DFT results

Formula, Symmetry, Method, Result, lab value
NaCuS₂, "P4/nmm, No. 129", HSE06, "calculated smallest direct band-gap energy E_g,dir 0.83 eV", -
CaMgMnN₂, "P3̄m1, No. 164", HSE06, "calculated smallest direct band-gap energy E_g,dir 1.59 eV", -
LiCuB2Se4, Pc, HSE06, "calculated smallest direct band-gap energy E_g,dir 3.26 eV; ρ 4.89 g/cm3", -
PtI₃Cl, "Cc, No. 9", HSE06, "calculated smallest direct band-gap energy E_g,dir 1.12 eV", -
KWSbO₆, "Cmc2₁, No. 36", HSE06, "calculated smallest direct band-gap energy E_g,dir 3.90 eV", -
MoSi₂N₄, "P6₃/mmc, No. 194", HSE06, "calculated smallest direct band-gap energy E_g,dir 2.60 eV", -
orthorhombic barium disilicide, -, HSE06, "calculated smallest direct band-gap energy E_g,dir 1.41 eV", "BaSi2 (Pnma): smallest direct gap 1.39 eV (film, 500 nm, 295 K, direct absorption edge from photocurrent spectrum)"
Na6Mn5Te8, Cm, r²SCAN, "calculated smallest direct band-gap energy E_g,dir 1.99 eV", -
CaZr2F10, C2/m, PBE0, "calculated smallest direct band-gap energy E_g,dir 9.77 eV; ρ 2.94 g/cm3", -
K4BeP2, C2/m, r²SCAN+rVV10, "calculated smallest direct band-gap energy E_g,dir 2.05 eV", -
potassium nonachloroditungstate(III), "P6₃/m, No. 176", HSEsol, "calculated smallest direct band-gap energy E_g,dir 2.22 eV; calculated fundamental gap including spin–orbit effects 2.03 eV; ρ 3.71 g/cm3; decomposition energy ΔE_d (compound minus competing phases) 20 meV per atom", -
Mg₂ScTaO₆, "R3, No. 146", HSE06, "calculated smallest direct band-gap energy E_g,dir 6.30 eV; ρ 5.62 g/cm3; decomposition energy ΔE_d (compound minus competing phases) 14 meV per atom", -
antimony trifluoride, "Pnma, No. 62", HSE06, "calculated smallest direct band-gap energy E_g,dir 5.85 eV", -
MnAlO₂(OH)₂, "Pm, No. 6", r²SCAN, "calculated smallest direct band-gap energy E_g,dir 0.71 eV", -
AgTe₂I, "C2, No. 5", HSE06, "calculated smallest direct band-gap energy E_g,dir 1.43 eV", -
nitratine (NaNO3), R-3c, HSE06, "calculated smallest direct band-gap energy E_g,dir 5.45 eV", -
TlHgF₃, "Pnma, No. 62", HSE06, "calculated smallest direct band-gap energy E_g,dir 2.66 eV", -
LaNb3WO12, Pm, r²SCAN, "calculated smallest direct band-gap energy E_g,dir 2.28 eV", -
RbPbI3, Pnma, HSE06, "calculated smallest direct band-gap energy E_g,dir 3.24 eV", -
manganese carbonate, "R3, No. 146", HSE06, "calculated smallest direct band-gap energy E_g,dir 5.51 eV; ρ 3.64 g/cm3", "MnCO3 (rhodochrosite, R-3c): density 3.663 g/cm³"
LuZnScTe₄, "C2/m, No. 12", HSE06, "calculated smallest direct band-gap energy E_g,dir 1.16 eV", -
Ba₂Mn₃O₈, "C2/m, No. 12", r²SCAN, "calculated smallest direct band-gap energy E_g,dir 1.87 eV", -
KCuF₄, "Cmcm, No. 63", r²SCAN, "calculated smallest direct band-gap energy E_g,dir 1.21 eV", -
SrCa₂WO₆, "R3, No. 146", HSE06, "calculated smallest direct band-gap energy E_g,dir 4.79 eV; calculated fundamental gap including spin–orbit effects 4.72 eV", -